{"compound": "triclinic (H3O)MgZr2(HSO4)(SO4)5·3H2O", "space_group": "P1", "method": "a hybrid's calculation of manganese's light (HSE06 ΔSCF on r²SCAN+U's structure, scaled to measurement)", "energy of Mn²⁺'s emission [eV]": 1.935}
{"compound": "orthorhombic Ca3Sn2O7", "space_group": "Cmc21", "method": "a hybrid's calculation of manganese's light (HSE06 ΔSCF on r²SCAN+U's structure, scaled to measurement)", "energy of Mn²⁺'s emission [eV]": 2.113}